With PBE, we obtain for V₂Cl [C222, No. 21] an a of 3.244 Å, a cell parameter along the b axis of 4.870 Å, a c of 5.740 Å, a crystallographic density D_x of 5.030 g/cm^3, an average nearest-neighbor distance of 2.410 Å and a shortest interatomic distance of 2.375 Å.

Calculations on ordered Hf₀.₅Ti₀.₅O₂ [Pmc2₁, No. 26] with r2SCAN yield an a of 3.865 Å, a cell parameter along the b axis of 9.296 Å and a c of 6.155 Å.

Calculations on bcc barium with PBEsol yield an a of 4.878 Å. Experimentally, it has a = 5.01 Å (bcc, 298 K).

With PBE+D3(BJ), we obtain for W-site Ga (site 1 of 2) in TaW₂MoS₈ [Pmm2, No. 25] (1 in 4) an a of 3.247 Å, a cell parameter along the b axis of 12.02 Å, a c of 5.540 Å, a doped-site bond distance d_avg, averaged over the 6 nearest neighbours of 2.477 Å and an atomic volume change ΔΩ/Ω_0 of 2.082 %.

Calculations on Zr₂N [P4₂/mnm, No. 136] with PBEsol yield an a of 5.371 Å and a c of 3.275 Å.

Calculations on ordered In₀.₅Ga₀.₅P₀.₇₅Sb₀.₂₅ [Amm2, No. 38] with PBEsol yield an a of 4.120 Å, a cell parameter along the b axis of 8.193 Å and a c of 11.73 Å.

Calculations on t-zirconia with PBEsol yield an a of 3.587 Å, a c of 5.176 Å, a crystallographic density D_x of 6.145 g/cm^3, an average nearest-neighbor distance of 2.077 Å and a mean nearest-neighbour (NN) distance of zirconium for a coordination number of 4 of 2.077 Å. In the lab, it shows a = 5.11 Å (tetragonal, face-centred fluorite-type cell) and a density of 6.1 g/cm³ (tetragonal).

Calculations on Ga-site Ge (site 2 of 3) in ordered In₀.₂₅Ga₀.₇₅N [P3m1, No. 156] (8.33% Ge) with PBEsol yield an a of 3.268 Å, a c of 10.77 Å, a doped-site bond distance d_avg, averaged over the 4 nearest neighbours of 1.927 Å and an atomic volume change ΔΩ/Ω_0 of 0.821 %.

Calculations on Se-site Cl (site 2 of 2) in BiSb₃Se₂Te₄ [P1, No. 1] (1 in 6) with PBE+D3(BJ) yield an a of 4.217 Å, a cell parameter along the b axis of 7.436 Å, a c of 10.06 Å, a doped-site bond distance d_avg, averaged over the 3 nearest neighbours of 2.970 Å and an atomic volume change ΔΩ/Ω_0 of 0.777 %.

Calculations on S-site N in stannite-type copper cadmium tin sulfide (1 in 16) with r2SCAN yield an a of 5.519 Å, a c of 10.83 Å, a doped-site bond distance d_avg, averaged over the 4 nearest neighbours of 2.035 Å and an atomic volume change ΔΩ/Ω_0 of -2.697 %.

With PBE, we obtain for PdNiSi2 [Pmc21] an a of 3.396 Å, a cell parameter along the b axis of 5.931 Å, a c of 5.412 Å, a crystallographic density D_x of 6.740 g/cm^3, an average nearest-neighbor distance of 2.349 Å and a shortest interatomic distance of 2.325 Å.

With rVV10, we obtain for Sb-site Si (site 2 of 2) in Ge₃Sb₂Se₆ [R3m, No. 160] (16.7% Si) an a of 4.002 Å, a c of 62.02 Å, a doped-site bond distance d_avg, averaged over the 6 nearest neighbours of 2.845 Å and an atomic volume change ΔΩ/Ω_0 of -1.351 %.

Calculations on Ti-site vanadium in TiMo₃Al₃ [R3, No. 146] (1 in 5) with LDA yield an a of 11.62 Å, a c of 2.675 Å, a doped-site bond distance d_avg, averaged over the 11 nearest neighbours of 2.693 Å and an atomic volume change ΔΩ/Ω_0 of -0.555 %.

Calculations on Sb substituting for Si (next to 6 Ni and 3 V) in VNiSi [P-62m] (11.1% Sb) with PBE (remark: not the ground state) yield an a of 5.999 Å, a c of 3.672 Å, a doped-site bond distance d_avg, averaged over the 9 nearest neighbours of 2.541 Å and an atomic volume change ΔΩ/Ω_0 of 3.312 %.

Calculations on Sc substituting for Ti in TiW [Cmmm] (1 in 16) with PBEsol yield an a of 3.145 Å, a cell parameter along the b axis of 4.512 Å, a c of 4.441 Å, a doped-site bond distance d_avg, averaged over the 8 nearest neighbours of 2.778 Å and an atomic volume change ΔΩ/Ω_0 of 0.757 %.

With PBEsol, we obtain for Sn3GeO8 [Pmmm] an a of 3.142 Å, a cell parameter along the b axis of 6.608 Å and a c of 6.673 Å.

Calculations on cinnabar-type mercury telluride with PBEsol yield an a of 4.512 Å, a c of 10.16 Å, a crystallographic density D_x of 9.124 g/cm^3, an average nearest-neighbor distance of 2.745 Å and a shortest interatomic distance of 2.745 Å. As measured, HgTe (coloradoite, F-43m) has a density of 8.09 g/cm³ (given as specific gravity of mineral).

Calculations on CsGaSe3 [P21/c] with PBEsol yield an a of 7.597 Å, a cell parameter along the b axis of 12.79 Å, a c of 6.734 Å, a crystallographic density D_x of 4.627 g/cm^3, an average nearest-neighbor distance of 2.630 Å and an angle β between the conventional lattice vectors a and c of 105.4 deg. Experimentally, CsGaSe3 (P21/c) has a = 7.662 Å (monoclinic, one-dimensional chains with diselenide units, 293 K, P21/c setting, X-ray powder diffraction, on the paper's own axes).

Calculations on N-site C (site 1 of 2) in wurtzite-derived magnesium germanium nitride (1 in 16) with PBEsol yield an a of 5.551 Å, a cell parameter along the b axis of 6.647 Å, a c of 5.170 Å, a doped-site bond distance d_avg, averaged over the 4 nearest neighbours of 2.061 Å and an atomic volume change ΔΩ/Ω_0 of 1.099 %.

With PBE, we obtain for W-site Ta in hexagonal tungsten trioxide [P6/mmm, No. 191] (11.1% Ta) an a of 7.490 Å, a c of 3.850 Å, a doped-site bond distance d_avg, averaged over the 6 nearest neighbours of 1.976 Å and an atomic volume change ΔΩ/Ω_0 of 1.027 %.

Calculations on InGaO₃ [R3̄, No. 148] with PBEsol yield an a of 5.242 Å, a c of 14.11 Å, a crystallographic density D_x of 6.899 g/cm^3, an average nearest-neighbor distance of 1.988 Å and a shortest interatomic distance of 1.958 Å.

Calculations on Nb substituting for W in tetragonal WSi2 [I4/mmm] (1 in 9) with PBEsol yield an a of 3.209 Å, a c of 7.857 Å, a doped-site bond distance d_avg, averaged over the 10 nearest neighbours of 2.626 Å and an atomic volume change ΔΩ/Ω_0 of 0.773 %.

With PBE, we obtain for Si₂CGe [Cm, No. 8] an a of 11.51 Å, a cell parameter along the b axis of 3.443 Å, a c of 6.249 Å, a crystallographic density D_x of 3.828 g/cm^3, an average nearest-neighbor distance of 2.042 Å and an angle β between the conventional lattice vectors a and c of 99.53 deg.

With PBE, we obtain for ZrTiO4 [P21/m] an a of 5.369 Å, a cell parameter along the b axis of 3.459 Å, a c of 7.413 Å, a crystallographic density D_x of 5.029 g/cm^3, an average nearest-neighbor distance of 1.977 Å and an angle β between the conventional lattice vectors a and c of 103.0 deg. In the lab, ZrTiO4 (orthorhombic, Pbcn) shows a density of 5.15 g/cm³ (theoretical density from unit cell).

With PBE, we obtain for Sn substituting for Nb in rock-salt NbC [Fm-3m] (25% Sn) an a of 4.562 Å, a doped-site bond distance d_avg, averaged over the 6 nearest neighbours of 2.281 Å and an atomic volume change ΔΩ/Ω_0 of 5.398 %.

Calculations on TaNbN2 [Imm2] with PBEsol yield an a of 2.929 Å, a cell parameter along the b axis of 5.729 Å, a c of 5.073 Å, a crystallographic density D_x of 11.78 g/cm^3, an average nearest-neighbor distance of 2.213 Å and a shortest interatomic distance of 2.213 Å.

Calculations on YAl₂N₃ [Cmc2₁, No. 36] with PBEsol yield an a of 10.12 Å, a cell parameter along the b axis of 5.745 Å and a c of 5.104 Å.

With PBEsol, we obtain for InAlO₃ [R3c, No. 161] an a of 5.150 Å, a c of 13.34 Å, a crystallographic density D_x of 6.172 g/cm^3, an average nearest-neighbor distance of 1.935 Å and a mean nearest-neighbour (NN) distance of aluminum for a coordination number of 6 of 1.938 Å.

Calculations on Fe4SnSi3 [R3] with PBE yield an a of 6.493 Å, a c of 8.273 Å, a crystallographic density D_x of 7.032 g/cm^3, an average nearest-neighbor distance of 2.352 Å and a mean nearest-neighbour (NN) distance of tin for a coordination number of 13 of 2.719 Å.

With PBEsol, we obtain for Hf₂Zr₂C₃N [R3̄m, No. 166] an a of 3.265 Å and a c of 31.97 Å.

Calculations on a nanosheet of ordered Sb₂S₁.₅Te₁.₅ with PBE yield an a of 4.089 Å, a cell parameter along the b axis of 7.282 Å and a distance between the outermost atomic planes of 7.246 Å.

With PBEsol, we obtain for Co substituting for Si (site 2 of 3) in Si5C [I-4m2] (1 in 45) an a of 3.490 Å, a c of 15.71 Å, a doped-site bond distance d_avg, averaged over the 4 nearest neighbours of 2.146 Å and an atomic volume change ΔΩ/Ω_0 of -2.390 %.